First-principles data

Crystal, Space group, Case, Functional, Remark, Result, experiment
Sc₅CO₅, C2/m, "(100) face, 14.2 Å thin film", HSEsol, -, density of states within about 0.2 eV of the Fermi level 0.353 states/eV per atom, -
Ca₃Ga₂Ge₂, Immm, "neutral germanium vacancy defect (VGe), supercell size: 35 atoms, reference: pure elements", DFT-HSE06, doubtful: it includes the strain energy of another functional's geometry, formation energy 2.35 eV, -
ordered TaAs₁.₅P₀.₅, C2/m, -, r²SCAN+SOC, -, density of states within about 0.4 eV of the Fermi level 0.116 states/eV per atom, -
KMgAgSe₂, P2/c, -, DFT-HSE06, -, computed band gap 2.87 eV, -
Ru2Co3Ni5, P3m1, "Ir substituting for Co (site 2 of 3), 8.33% Ir", DFT-PBEsol, -, density of states within about 0.4 eV of the Fermi level 1.298 states/eV per atom; spin polarisation near the Fermi level -35.89 %; net spin moment of the cell 28.02 μB; largest spin moment on one atom 1.778 μB, -
AgCu₂, I4/mmm, "(110) face, 7.7 Å thin film", DFT-r2SCAN, -, computed band gap 0.00 eV, -
ordered Hf₀.₃₇₅Zr₀.₃₇₅Ti₀.₂₅N, Cm, "neutral nitrogen vacancy defect (VN) (next to 4 Hf, 1 Ti and 1 Zr), supercell size: 48 atoms, reference: pure elements", r²SCAN+SOC, -, formation energy 3.61 eV, -
Mg2Pb3Se3TeS, Imm2, -, DFT-PBEsol, doubtful: the cell and its end members may not have kept one structure, energy of mixing from Mg2Pb3Se3Te2 and Mg2Pb3Se3S2 in the Imm2 structure 9.357 meV/atom, -
Al5NAs4, Cm, "(010) surface, 7.7 Å film", r²SCAN+D4, -, ionization potential 5.56 eV, -
Ti3WGeSi7, P2, -, BEEF-vdW, -, density of states within about 0.4 eV of the Fermi level 0.318 states/eV per atom, -
Hf₃Pd₅, P4/mmm, "(110) face, 4.8 Å thin film", DFT-HSE06, -, density of states within about 0.2 eV of the Fermi level 0.659 states/eV per atom, -
Sc₃MnNi₂, P4/mmm, "(110) face, 4.4 Å thin film", DFT-HSE06, -, density of states within about 0.2 eV of the Fermi level 0.706 states/eV per atom; spin polarisation near the Fermi level -17.18 %; largest spin moment on one atom 4.097 μB, -
ordered HfSnS₂.₅Te₁.₅, Cm, "neutral native tin interstitial (Snᵢ), 36-atom simulation cell", DFT-r2SCAN, -, density of states within about 0.4 eV of the Fermi level 0.201 states/eV per atom, -
WO2, Fm-3m, "(110) surface, 3.5 Å film", OFR2, -, work function 3.77 eV, WO2 (P21/c): work function = 4.95 eV
Rh4Pt5, I4/mmm, -, DFT (LDA), -, formation energy -0.01 eV/atom, -
Ni₅GeSi, P4/mmm, -, optB88-vdW, -, density of states within about 0.4 eV of the Fermi level 0.444 states/eV per atom, -
Ti₄Nb₂Mo, P1̄, "(001) face, 12.1 Å thin film", DFT-r2SCAN, -, work function 3.89 eV, -
Zn₃S₂Se, Cmc2₁, "(110) face, 3.8 Å thin film", vdW-DF2, -, computed smallest direct gap 2.700 eV, -
α-TeO₂, P4₁2₁2, "gallium at the tellurium position (GaTe), substitution level 1/8", DFT-r2SCAN, -, computed widest gap near the Fermi level 3.007 eV; computed gap between filled and empty levels 0.044 eV, "TeO2 (P41212): optical gap = 3.69 eV (from a Tauc plot for an indirect gap, at room temperature, by diffuse reflectance, on a powder)"
FrLi₂As, Pmmn, "(010) face, 17.6 Å thin film", DFT-r2SCAN, -, ionization potential 2.63 eV, -
ReTe₂, Pa3̄, "(001) face, 9.8 Å thin film", DFT-r2SCAN, -, work function 4.72 eV, -
UIrAl, P6̄2m, "(101̄0) face, 17.7 Å thin film", DFT-PBEsol, -, magnetic moment 0.59 μB/atom, -
C14 HfFe₂, -, "niobium at the hafnium position (NbHf), substitution level 1/12", DFT-r2SCAN, -, density of states within about 0.4 eV of the Fermi level 0.551 states/eV per atom; spin polarisation near the Fermi level -0.60 %; net spin moment of the cell 42.17 μB; largest spin moment on one atom 2.325 μB, -
SrAuAg, P6̄m2, "(112̄0) face, 11.8 Å thin film", DFT-HSE06, -, work function 3.25 eV, -
Sr₄HgPb₂, R3̄m, "(101̄1) face, 9.6 Å thin film", DFT-PBEsol, -, surface energy 0.74 J/m2, -
NbCrB2, Pm, -, DFT-PBEsol, -, density of states within about 0.4 eV of the Fermi level 0.534 states/eV per atom, -
Ti₄SiN₂, Cmcm, -, DFT-HSE06, -, formation energy -1.41 eV/atom, -
Mg₂PbMnO₆, R3, "neutral magnesium vacancy defect (VMg) (site 2 of 2), 40-atom simulation cell", EV93, -, net spin moment of the cell 10 μB; largest spin moment on one atom 2.629 μB, -
In₇NP₃As₃, Imm2, "silicon at the indium position (SiIn) (site 7 of 7), substitution level 1/14", r²SCAN+D3(BJ), doubtful: it includes the strain energy of another functional's geometry, substitution energy 0.97 eV, -
TaNb2VN4, P-6m2, -, MACE-MPA-0 (machine-learned potential), -, volume 10.4 Å³/atom, -
Sc₂H₂ClBr₃, P3m1, "tellurium at the bromine position (TeBr) (site 3 of 3), substitution level 1/12", mTASK, -, net spin moment of the cell 1 μB; largest spin moment on one atom 0.452 μB, -
CaHgI₂, R3̄m, "(112̄0) face, 15.4 Å thin film", DFT (LDA), -, electron affinity 2.89 eV, -